formula	space group	case	lab value	theory	result
α-SnO	P4/nmm	sheet, 3 layers	SnO (P4/nmm): optical gap 4.2 eV (nanostructure, 1 layer, electron energy-loss onset)	r²SCAN+rVV10	calculated bandgap energy 0.58 eV
Si$_4$Ge$_3$C	P-43m, cubic	-	-	SevenNet-l3i5 (machine-learned potential)	modulus of rigidity (Hill average) 37.17 GPa; polycrystalline Young's modulus (Hill) 97.00 GPa; alloy formation enthalpy from the F-43m parent compounds SiGe and SiC 151.0 meV/atom; polycrystalline Poisson's ratio ν (Hill average) 0.305; Vickers hardness (empirical model) 5.613 GPa; isotropic aggregate V$_P$ 5.908 km/s